DFT results

| Formula | Symmetry | System | observed | Functional | Remark | Top optical phonon [cm-1] |
|---|---|---|---|---|---|---|
| rhombohedral Hg3CdSe4 | R3m | P = 0.5 GPa | - | r2SCAN | without LO-TO splitting | 185 |
| ZnHgTe2 | P3m1 | - | - | SevenNet-l3i5 (machine-learned potential) | without LO-TO splitting | 163 |
| monoclinic CuRhTi | C2/c | biaxially strained by +3% in the (010) plane | - | r2SCAN | without LO-TO splitting | 264 |
| trigonal ZnHgCd2Te4 | P3m1 | - | - | Stillinger-Weber (force field) | without LO-TO splitting | 262 |
| chalcopyrite GaCuS2 | - | - | highest zone-centre phonon 372 cm⁻¹ (chalcopyrite, Raman spectroscopy) | PBEsol | without LO-TO splitting | 356 |
| trigonal Ti3SSe5 | P3m1 | P = 2 GPa | - | rVV10 | without LO-TO splitting | 340 |
| orthorhombic SiGe | Imm2 | biaxially strained by -2.4% in the (001) plane, cell otherwise fixed | Si0.5Ge0.5 (diamond-type random alloy, Fd-3m): highest zone-centre phonon 490 cm⁻¹ (film, 300 K, Raman scattering) | PBEsol | without LO-TO splitting | 490 |
| orthorhombic SiC | Cmmm | - | SiC (3-layer polytype, F-43m): highest zone-centre phonon 795 cm⁻¹ (Raman) | PET-MAD-S 1.6+D3(BJ) (machine-learned potential) | without LO-TO splitting | 1443 |